Computed values

Compound & Space group & System & Method & Remark & Result & experimental value \\
\hline
CoGa2 & #123 & -2% (110) biaxial strain & r²SCAN & - & lattice parameter a 4.088 angstrom; unit-cell edge length c 2.572 angstrom; calculated density 7.669 g cm⁻³; average nearest-neighbour interatomic distance 2.415 angstrom; shortest Co nearest-neighbour distance 2.415 angstrom; maximum first-shell bond length around cobalt 2.572 angstrom & - \\
NbMoPd & P4/nmm & - & r²SCAN & - & lattice parameter a 3.240 angstrom; unit-cell edge length c 9.254 angstrom; calculated density 10.10 g cm⁻³; average nearest-neighbour interatomic distance 2.703 angstrom; shortest Pd nearest-neighbour distance 2.686 angstrom; maximum first-shell bond length around palladium 3.240 angstrom & - \\
Cu2GeTe3 & Imm2 & - & r²SCAN & - & lattice parameter a 4.288 angstrom; cell length b 12.65 angstrom; unit-cell edge length c 5.933 angstrom; calculated density 6.013 g cm⁻³; average nearest-neighbour interatomic distance 2.566 angstrom; shortest Ge nearest-neighbour distance 2.615 angstrom & a = 4.212 Å (X-ray powder diffraction, on the paper's own axes); Cu2GeTe3 (cubic, F-43m): density 6.14 g/cm³ \\
Sr6Ca2N4Se & #160 & -0.8% (0001) biaxial strain & HSE & - & lattice parameter a 7.704 angstrom; unit-cell edge length c 20.05 angstrom; calculated density 3.582 g cm⁻³; average nearest-neighbour interatomic distance 2.558 angstrom; shortest Ca nearest-neighbour distance 2.441 angstrom; maximum first-shell bond length around calcium 2.678 angstrom & - \\
HfV3P2 & #107 & -1.5% (110) biaxial strain & r²SCAN & - & lattice parameter a 3.538 angstrom; unit-cell edge length c 13.07 angstrom; calculated density 7.983 g cm⁻³; average nearest-neighbour interatomic distance 2.476 angstrom; shortest Hf nearest-neighbour distance 2.482 angstrom; maximum first-shell bond length around hafnium 2.599 angstrom & - \\
LaEuPo2 & #123 & - & GGA-PBEsol & - & lattice parameter a 4.626 angstrom; unit-cell edge length c 6.538 angstrom; calculated density 8.412 g cm⁻³; average nearest-neighbour interatomic distance 3.269 angstrom; shortest Eu nearest-neighbour distance 3.269 angstrom; maximum first-shell bond length around europium 3.271 angstrom & - \\
Mo3S3Se2Te & #8 & - & r2SCAN+D3(BJ) & - & lattice parameter a 16.94 angstrom; cell length b 3.275 angstrom; unit-cell edge length c 6.784 angstrom; calculated density 6.154 g cm⁻³; average nearest-neighbour interatomic distance 2.460 angstrom; interaxial angle β in the conventional cell 106.2 degrees & - \\
Mg5Pt3 & Cmmm & - & r²SCAN & doubtful: the k-mesh, or the interpolation on it, may be too coarse & lattice parameter a 6.981 angstrom; cell length b 8.737 angstrom; unit-cell edge length c 4.323 angstrom & - \\
GaAl2N3 & #156 & uniaxially strained by -3% along [0001] & r²SCAN & - & lattice parameter a 3.137 angstrom; unit-cell edge length c 7.417 angstrom; calculated density 4.353 g cm⁻³; average nearest-neighbour interatomic distance 1.875 angstrom; shortest Ga nearest-neighbour distance 1.921 angstrom; maximum first-shell bond length around gallium 1.930 angstrom & - \\
powellite (CaMoO4) & - & uniaxially strained by -1% along [001] & r²SCAN & - & lattice parameter a 5.238 angstrom; unit-cell edge length c 11.27 angstrom; calculated density 4.296 g cm⁻³; average nearest-neighbour interatomic distance 1.885 angstrom; shortest O nearest-neighbour distance 1.776 angstrom; maximum first-shell bond length around oxygen 1.776 angstrom & unstrained CaMoO4 (I41/a): density 4.255 g/cm³ (single crystal, 298 K); unstrained CaMoO4 (scheelite, I41/a): a = 5.226, c = 11.43 Å (298 K, X-ray diffraction) \\
PbCrF6 & R-3 & - & GGA-PBEsol & doubtful & lattice parameter a 5.370 angstrom & - \\
TiTe2S & P21/m & - & r2SCAN+D3(BJ) & - & lattice parameter a 5.412 angstrom; cell length b 3.642 angstrom; unit-cell edge length c 9.847 angstrom; calculated density 5.848 g cm⁻³; average nearest-neighbour interatomic distance 2.565 angstrom; interaxial angle β in the conventional cell 101.3 degrees & - \\
Bi2STeCl2 & #156 & uniaxially strained by +1% along [0001] & HSE06+D3 & - & lattice parameter a 4.132 angstrom; unit-cell edge length c 12.77 angstrom; calculated density 5.706 g cm⁻³; average nearest-neighbour interatomic distance 2.872 angstrom; shortest S nearest-neighbour distance 2.728 angstrom; maximum first-shell bond length around sulfur 2.728 angstrom & - \\
Hf2S3Te & #156 & - & r2SCAN+rVV10 & - & lattice parameter a 3.705 angstrom; unit-cell edge length c 12.29 angstrom; calculated density 6.601 g cm⁻³; average nearest-neighbour interatomic distance 2.598 angstrom & - \\
Na2LiInBr2Cl4 & P1 & -0.8% uniaxial strain along [100] & r²SCAN & - & lattice parameter a 6.660 angstrom; cell length b 6.732 angstrom; unit-cell edge length c 7.688 angstrom; calculated density 2.946 g cm⁻³; average nearest-neighbour interatomic distance 2.596 angstrom; shortest Br nearest-neighbour distance 2.637 angstrom & - \\
InGa3N4 & #115 & - & r²SCAN & - & lattice parameter a 3.263 angstrom; unit-cell edge length c 9.318 angstrom; calculated density 6.362 g cm⁻³; average nearest-neighbour interatomic distance 1.984 angstrom; shortest N nearest-neighbour distance 1.960 angstrom; maximum first-shell bond length around nitrogen 2.135 angstrom & - \\
Ba2SrZn & #99 & - & GGA-PBEsol & - & lattice parameter a 4.027 angstrom; unit-cell edge length c 10.50 angstrom; calculated density 4.170 g cm⁻³; average nearest-neighbour interatomic distance 3.537 angstrom & - \\
YZr2N3 & #139 & -1% (001) biaxial strain & r²SCAN & - & lattice parameter a 3.278 angstrom; unit-cell edge length c 14.08 angstrom; calculated density 6.880 g cm⁻³; average nearest-neighbour interatomic distance 2.284 angstrom; shortest Y nearest-neighbour distance 2.318 angstrom; maximum first-shell bond length around yttrium 2.404 angstrom & - \\
Tl2HSBr & #11 & uniaxially strained by +2% along [100] & r²SCAN & - & lattice parameter a 6.744 angstrom; cell length b 4.628 angstrom; unit-cell edge length c 9.436 angstrom; calculated density 6.318 g cm⁻³; average nearest-neighbour interatomic distance 2.397 angstrom; shortest Tl nearest-neighbour distance 3.087 angstrom & - \\
rock-salt MgSe & #225 & uniaxially strained by -1.5% along [111] & r²SCAN & - & lattice parameter a 5.448 angstrom; calculated density 4.242 g cm⁻³; average nearest-neighbour interatomic distance 2.724 angstrom; shortest Se nearest-neighbour distance 2.724 angstrom; maximum first-shell bond length around selenium 2.724 angstrom; strain averaged over the two transverse directions 0.324 % & unstrained MgSe (rock salt, Fm-3m): a = 5.462 Å, density 4.21 g/cm³ \\
LaCuS2 & #156 & under 3 GPa & r²SCAN & - & lattice parameter a 4.043 angstrom; unit-cell edge length c 6.175 angstrom; calculated density 5.065 g cm⁻³; average nearest-neighbour interatomic distance 2.430 angstrom; shortest Cu nearest-neighbour distance 2.259 angstrom; maximum first-shell bond length around copper 2.417 angstrom & LaCuS2 (monoclinic, P21/c) at ambient pressure: density 5.29 g/cm³ (single crystal, directly measured density) \\
rock-salt AlN & - & under 10 GPa & r²SCAN & - & lattice parameter a 3.989 angstrom; calculated density 4.290 g cm⁻³; average nearest-neighbour interatomic distance 1.994 angstrom; shortest Al nearest-neighbour distance 1.994 angstrom; maximum first-shell bond length around aluminum 1.994 angstrom; relative volume variation -3.308 % & AlN (hexagonal, P63mc) at ambient pressure: density 3.255 g/cm³ (298 K); AlN (rock-salt (B1), Fm-3m) at ambient pressure: a = 4.045 Å (X-ray powder diffraction) \\
K2SeS & P63mc & +1.5% biaxial strain in the (0001) plane & r²SCAN & - & lattice parameter a 5.238 angstrom; unit-cell edge length c 10.99 angstrom; calculated density 2.406 g cm⁻³; average nearest-neighbour interatomic distance 2.795 angstrom; shortest S nearest-neighbour distance 2.291 angstrom; maximum first-shell bond length around sulfur 2.291 angstrom & - \\
GaAlSb2 & #160 & under 1 GPa & r²SCAN & - & lattice parameter a 4.331 angstrom; unit-cell edge length c 21.20 angstrom; calculated density 4.920 g cm⁻³; average nearest-neighbour interatomic distance 2.648 angstrom; shortest Sb nearest-neighbour distance 2.644 angstrom; maximum first-shell bond length around antimony 2.662 angstrom & - \\